compound; symmetry; case; method; remark; result; experiment
GaAl2P3; P3m1; -3.6% biaxial strain in the (0001) plane; PET-MAD-S 1.6+D3(BJ) (machine-learned potential); -; volume 19 Å^3/atom; -
Ba2GaTaO6; Fm-3m; -; mBEEF; doubtful; harmonic average of the effective mass of holes over crystal directions 1.379 m_0; -
Sn6SiO8; F-43m; -; GGA-PBEsol; -; formation energy -1.6 eV atom⁻¹; -
SrMgScPt2; I-4m2, #119; -; PET-OMat-S (machine-learned potential); -; "VRH shear modulus G 27.65 GPa; Hill Young's modulus EH 73.78 GPa; single-crystal elastic constant C11 99.10 GPa; single-crystal elastic constant C12 56.20 GPa; single-crystal elastic constant C13 59.01 GPa; single-crystal elastic constant C33 127.1 GPa"; -
ordered Ga0.5Al0.5As0.5Sb0.5; Pmc21, #26; -; GGA-PBEsol; -; volume 26 Å^3/atom; -
HfNb2O7; Pa-3; on the lattice of HfV2O7; r²SCAN; -; "avg. NN distance rNN 1.846 angstrom; ⟨d⟩ from the Nb site to its 4 NNs 1.840 angstrom"; -
TiMoSSe3; P3m1, #156; -; r2SCAN+D3(BJ); without LO-TO splitting; highest optical phonon frequency at Γ 391 cm^-1; -
Ti7NbC4; R3m, #160; -; HSE; -; volume 13 Å^3/atom; -
SrSe2; C2/c, #15; -; LDA; -; volume 27 Å^3/atom; -
CaZn5O6; C222, #21; -; r2SCAN+D3(BJ)-ATM; -; electron effective mass 0.25 m_0; -
Li2NaTa3O9; P-3m1, #164; -; optB86b-vdW; -; electron effective mass 0.43 m_0; -
ordered NaHf1.5Zr0.5N3; Cm, #8; -; r²SCAN; -; static dielectric constant κ 34; -
SiH3I; Cmc21; at 4 GPa; LDA; "doubtful: it relaxed to a cell whose proportions differ from the given one's by over 8%; without LO-TO splitting"; highest optical phonon frequency at Γ 2198 cm^-1; -
SiN2; Pa-3; +2% uniaxial strain along [111]; GGA-PBEsol; -; "E_strain 7.382 meV/atom; uniaxial tensile stress (negative in compression) 16.06 GPa"; -
AgCuCdSnTe4; I-4; -; r²SCAN; -; volume 32 Å^3/atom; -
HfTi2Ru3; P4/mmm, #123; -; r²SCAN; without LO-TO splitting; highest optical phonon frequency at Γ 359 cm^-1; -
MgCuPd2; P4/mmm, #123; -; HSE; -; calculated electronic band gap 0.0 eV; -
Sc2TiSnN; P4/mmm; -; r²SCAN; -; calculated electronic band gap 0.0 eV; -
Ca3BiBrCl2; P4/mmm, #123; -; r2SCAN+D4; -; "average electronic part of the relative permittivity 4.452; directionally averaged long-wavelength refractive index 2.110; linear birefringence (e-ray index minus o-ray index) -0.051"; -
Mn3FeAl4; P4/mmm, #123; +3% biaxial strain in the (110) plane, other dimensions held; SevenNet-0 (machine-learned potential); -; "E_strain 18.93 meV/atom; ⟨σ∥⟩ (tension positive) 6.978 GPa"; -
MgY2Rh; P4/mmm, #123; -; optB88-vdW; -; density of electronic states g(E) within roughly 0.2 eV on either side of the Fermi level 0.837 states/eV per atom; -
Se2O; C2; -; optPBE-vdW; "doubtful: it relaxed to a cell whose proportions differ from the given one's by over 8%; without LO-TO splitting"; highest optical phonon frequency at Γ 443 cm^-1; -
TlI; Fm-3m; -; r²SCAN; -; volume 44 Å^3/atom; TlI (Pm-3m): volume 36.99 Å³/atom (diffraction)
SbNbO4; I41/a, #88; -; r2SCAN+rVV10; -; calculated electronic band gap 2.0 eV; SbNbO4 (Pna21): band gap 3.1 eV (powder, diffuse reflectance)
Ti3Ru5; P-6m2, #187; on the lattice of Mo3Ru5; r2SCAN-L; -; density of electronic states g(E) within roughly 0.2 eV on either side of the Fermi level 1.131 states/eV per atom; -
MgAg2SnSe4; P-42m; -; GGA-PBEsol; -; volume 27 Å^3/atom; -
Ir2RhZn; Pmm2; -; PET-OMat-S (machine-learned potential); -; minimum optical phonon frequency ω_min at the Γ point (imaginary modes negative) 109.4 cm^-1; -
In2GeS; I-42d, #122; -; GGA-PBEsol; -; compression modulus 50 GPa; -
MgYNO; P4/mmm, #123; -; GGA-PBEsol; -; minimum optical phonon frequency ω_min at the Γ point (imaginary modes negative) -58.53 cm^-1; -
KZn2BO3Br2; R32, #155; -; GGA-PBEsol; -; formation energy -1.8 eV atom⁻¹; -
AlBN2; R3m, #160; +1.6% uniaxial strain along [0001]; r²SCAN; -; "E_strain 4.177 meV/atom; uniaxial tensile stress (negative in compression) 10.50 GPa"; -
Sn3Pb5O12; P1, #1; -; GGA-PBEsol; -; compression modulus 88 GPa; -